Computed values

[PBEsol] Ni6AuCu2Sn3 (Immm): volume = 13.3 Å³ per atom
[GFN1-xTB (tight binding)] monoclinic SnSi₅ (P2/m, No. 10): volume = 23.3 Å³ per atom
[PET-OMAD-S (machine-learned potential)] rhombohedral AgLi₄Cl₅ (R-3m, No. 166): volume = 17.1 Å³ per atom
[GFN1-xTB (tight binding)] trigonal MoNbS₃Se (P3m1, No. 156), -1.2% (10-10) biaxial strain: volume = 17.0 Å³ per atom
[PBE+D3(BJ)] trigonal titanium disulfide (TiS₂) (P-3m1, No. 164), +1.5% (0001) biaxial strain: volume = 18.4 Å³ per atom; vs experimental value: unstrained TiS2 (P-3m1): volume 19.14 Å³/atom (diffraction)
[r²SCAN] cubic lithium oxide (Li₂O) (Pn-3m, No. 224): volume = 11.8 Å³ per atom; vs experimental value: Li2O (Fm-3m): volume 8.26 Å³/atom (diffraction)
[r²SCAN] scheelite SrWO4 (I41/a), -4.5% biaxial strain in the (001) plane: volume = 14.0 Å³ per atom
[PBE] SiO2 (P6222): volume = 14.0 Å³ per atom; vs experimental value: volume 13.23 Å³/atom (diffraction)
[MACE-MPA-0 (machine-learned potential)] monoclinic Hf₂WNbO₈ (Pm, No. 6): volume = 12.7 Å³ per atom
[PBE] Co2Ag3 (R-3m): volume = 15.2 Å³ per atom
[LDA] hexagonal magnesium sulfide (MgS) (P6₃mc, No. 186): volume = 22.4 Å³ per atom; vs experimental value: MgS (Fm-3m): volume 17.61 Å³/atom (diffraction)
[PBEsol] trigonal Mo₂Nb (P-3m1, No. 164), +2.4% (0001) biaxial strain: volume = 16.3 Å³ per atom
[r2SCAN+rVV10] rhombohedral Zr₃TaN₄ (R-3m, No. 166): volume = 11.6 Å³ per atom
[PBEsol] trigonal In₂BSb₃ (P-3m1, No. 164): volume = 23.2 Å³ per atom
[PBEsol] orthorhombic NbMnC₂ (Amm2, No. 38): volume = 9.2 Å³ per atom
[PBEsol] eskolaite (chromia): volume = 9.3 Å³ per atom; vs experimental value: volume 9.66 Å³/atom (diffraction)